DFT results

ThOs2B2 in Fddd, +1% biaxial strain in the (010) plane; r2SCAN+SOC; DOS within ~0.2 eV of EF 0.290 states/eV per atom
monoclinic PbSi₃Ge₄ in No. 8; r²SCAN; cell volume per atom 23.5 Å³ per atom
orthorhombic VNbO₄ in No. 65, +2% uniaxial deformation along [010]; PET-OMat-S (machine-learned potential); energy difference ΔE with respect to the unstrained lattice 3.352 meV atom⁻¹; uniaxial stress (+ tensile, − compressive) 4.545 GPa
orthorhombic ZrHfMo₂Si₄ in No. 25; optB88-vdW; formation energy -0.24 eV/atom
orthorhombic GeSb₂Se₂Te₂ in No. 44; PBEsol; calculated energy gap 0.00 eV
ZrSnS₄, 2D slab; PBEsol; lattice constant a 3.628 Å; unit-cell parameter b 6.379 Å; mean nearest-neighbour distance 2.546 Å; thickness between the outermost atoms 2.929 Å
monoclinic Fe₅Pt₃Ni₄ in No. 6, (001)-plane biaxial strain: +2.4%, cell clamped out of plane; PBEsol; calculated energy gap 0.00 eV
tetragonal GaAlP₂ in No. 115, under biaxial strain of +2% in the (001) plane; r²SCAN; cell volume per atom 20.8 Å³ per atom
orthorhombic TiHf₂NbSi₄ in No. 47; MACE-MPA-0 (machine-learned potential); Hill-averaged shear modulus GH 48.47 GPa; Young's modulus (Voigt–Reuss–Hill average) 129.9 GPa
wurtzite AlN in No. 186, -2% uniaxial deformation along [0001]; PBE; cell volume per atom 10.5 Å³ per atom [experimental value: unstrained AlN (P63mc): volume = 10.43 Å³/atom (diffraction)]
monoclinic HfMoSe₄ in No. 10, with the lattice vectors of HfVSe₄; PBE; net spin moment 0.06 Bohr magnetons per atom
TiTaW2Mo4 in P4/mmm, +2.25% biaxial strain in the (001) plane; PBEsol; cell volume per atom 16.1 Å³ per atom
TiGe3O8 in C2/m; rigid-ion Morse (force field); cell volume per atom 9.7 Å³ per atom
monoclinic NiMnV₂O₇ in No. 5; SevenNet-l3i5 (machine-learned potential); cell volume per atom 12.8 Å³ per atom
orthorhombic Ge₅Si in No. 44, under biaxial strain of +1.5% in the (001) plane; r²SCAN; longest Si–neighbour distance in the first coordination sphere 2.431 Å; out-of-plane strain ε⊥ for the (001) orientation -1.048 %
monoclinic GeSi₁₃ in No. 8; Tersoff (force field) (remark: without LO-TO splitting); ω_max(Γ) 533 1/cm
MnP-type CoAs; PBE; DOS within ~0.2 eV of EF 0.583 states/eV per atom; electron spin polarization in an energy window around EF 14.09 %; largest on-site spin moment 0.261 μ_B
pyrochlore La₂Ti₂O₇, +1.5% uniaxial deformation along [110]; PBE; calculated density 5.564 g/cm^3; mean nearest-neighbour distance 2.076 Å; minimum distance from Ti to its nearest neighbors 1.996 Å; longest Ti–neighbour distance in the first coordination sphere 2.031 Å; average transverse strain -0.418 % [experimental value: unstrained La2Ti2O7 (P21): density = 5.6 g/cm³]
trigonal In₂GaAlSb₄ in No. 156; PBE (remark: without LO-TO splitting); ω_max(Γ) 298 1/cm
trigonal Co₃Ni₄Cu₃ in No. 156, (0001)-plane biaxial strain: +2%, cell clamped out of plane; MACE-MPA-0 (machine-learned potential); energy difference ΔE with respect to the unstrained lattice 11.23 meV atom⁻¹; average in-plane stress (tensile positive) 7.564 GPa
trigonal B₃PAsSb in No. 156; PBEsol; me* 0.31 m0
L12 NbZn3 in Pm-3m; SevenNet-l3i5 (machine-learned potential); Hill-averaged shear modulus GH 42.03 GPa; Young's modulus (Voigt–Reuss–Hill average) 113.7 GPa; elastic stiffness constant C11 163.8 GPa; elastic stiffness constant C12 111.2 GPa; elastic stiffness constant C44 57.51 GPa; isotropic Poisson ratio (VRH) 0.353
orthorhombic DyNi₈As₅ in No. 59; PBE; lattice constant a 3.696 Å; unit-cell parameter b 11.06 Å; unit-cell edge length c 9.692 Å
trigonal SnGe₄C in No. 156; PBE; cell volume per atom 22.6 Å³ per atom